First-principles data

Compound	Space group	Theory	Remark	Result	measured
CoRh2Se4	Fd-3m	r²SCAN+rVV10	-	largest atomic moment 2.06 μB; magnetisation 0.00 T; lead of parallel spins over the best other order -150 meV per magnetic atom	-
LiV3O4	I4/mmm	r²SCAN+U	the magnetic order is undecided	largest atomic moment 1.97 μB; magnetisation 0.00 T; size of the spin polarisation at Fermi level 0.0 %; lead of parallel spins over the best other order -196 meV per magnetic atom	-
MnV$_{6}$O$_{7}$	P$\bar{3}$m1	r²SCAN+U	-	largest atomic moment 3.47 μB; magnetisation 0.00 T; size of the spin polarisation at Fermi level 0.0 %; lead of parallel spins over the best other order -201 meV per magnetic atom	-
Mn$_{6}$CoZnC$_{2}$	Fm$\bar{3}$m	r2SCAN	-	largest atomic moment 2.96 μB; magnetisation 2.02 T; size of the spin polarisation at Fermi level 12 %; lead of parallel spins over the best other order 15 meV per magnetic atom	-
Pa$_{3}$NbS$_{4}$	Pm$\bar{3}$m	r2SCAN	-	largest atomic moment 0.64 μB; magnetisation 0.10 T; size of the spin polarisation at Fermi level 18 %; lead of parallel spins over the best other order 26 meV per magnetic atom	-
MoF$_{3}$ (molybdenum(III) fluoride)	R$\bar{3}$c	HSE06	-	largest atomic moment 1.71 μB; magnetisation 0.00 T; lead of parallel spins over the best other order -60 meV per magnetic atom	ordered moment 3 μB (distorted ReO3 type, for Mo)
LiMnPdSi	F-43m	r2SCAN	-	largest atomic moment 3.94 μB; magnetisation 0.87 T; size of the spin polarisation at Fermi level 45 %; lead of parallel spins over the best other order 144 meV per magnetic atom	-
CoF$_{2}$ (cobaltous fluoride)	P$\bar{3}$1m	r²SCAN+U	-	largest atomic moment 2.66 μB; magnetisation 0.34 T; lead of parallel spins over the best other order -17 meV per magnetic atom	CoF2 (rutile, P42/mnm): ordered moment 2.57 μB (powder, for Co, neutron diffraction)